When Sr$_3$Cu$_2$O$_5$ [Immm] is calculated with r2SCAN, the net spin moment is 0.00 μB/atom.
When columbite-type CaNb$_2$O$_6$ is calculated with r²SCAN+rVV10, the formation energy is -3.17 eV per atom. As measured, CaNb2O6 (Pbcn) has a formation enthalpy of -2664 kJ/mol, or -3.068 eV/atom (powder, 298.15 K).
We ran r²SCAN+rVV10 on Ca$_2$Rh [Fm$\bar{3}$m] and found that its mean formation energy of a set of vacancies is 0.96 eV.
When the (001) surface of Pd6Ag5Ga [Immm] is calculated with r2SCAN, the E$_{surf}$ is 1.19 J m⁻².
When V$_{Se}^{0}$ in MgCd$_2$Se$_3$ [Imm2] is calculated with HSE06, the net magnetic moment of the vacancy supercell relative to the pristine supercell is 0.00 μB.
We ran r2SCAN on La$_3$Co$_2$Al$_3$ [Cmcm] and found that its rms Fermi velocity is 2.59 10⁵ m/s, its Drude plasma frequency for E ∥ a is 2.07 eV, its ω$_p$ (E ∥ b) is 1.83 eV and its c-axis plasma frequency is 2.39 eV.
We ran HSE06 on MnMo$_2$S$_4$ [C2/m] and found that its theoretical band gap is 1.02 eV.
When Cs2AgTaSe4 [Fddd] is calculated with r2SCAN, the average volume per atom is 36.3 Å3/atom.
We ran r2SCAN on a Sr$_2$Zn$_2$As$_3$(111) slab [C2/m] and found that its ionization potential (IP) is 3.36 eV.
When PbRu$_3$O$_8$ [Immm] is calculated with r2SCAN, the shear modulus G is 87 GPa and the E is 230 GPa.
We ran r²SCAN+rVV10 on ZrAsS [P4/nmm] (elements: metals) and found that its minimum anti-site pair energy is 2.92 eV.
We ran r2SCAN on Cu2ZnGeTe2S2 [P1] and found that its formation energy is -0.37 eV per atom.
When Pd$_2$P$_2$O$_7$ [C2/c] (start: r²SCAN) is calculated with G₀W₀@r²SCAN, the min. E$_g$^dir (G0W0, r2SCAN start) is 3.03 eV and the ΔE$_g$ (direct minus fundamental, G0W0 from r²SCAN) is 0.07 eV.
When Ga$_{i}$ in PtB [R$\bar{3}$m] is calculated with r2SCAN, the binding energy for single-Ga insertion is -0.98 eV, the ΔV on adding one Ga atom is 22.2 Å3 and the change in the cell's net magnetic moment due to a single gallium interstitial is 0.00 μB.
When the (01-15) surface of In2Ti5N3 [R-3m] is calculated with PBEsol, the E$_{vac}$ − E$_F$ is 3.86 eV.
When a Gd$_8$Al$_7$SbO$_{24}$(02$\bar{3}$) slab [P$\bar{1}$] is calculated with r2SCAN, the E$_{surf}$ is 1.07 J m⁻².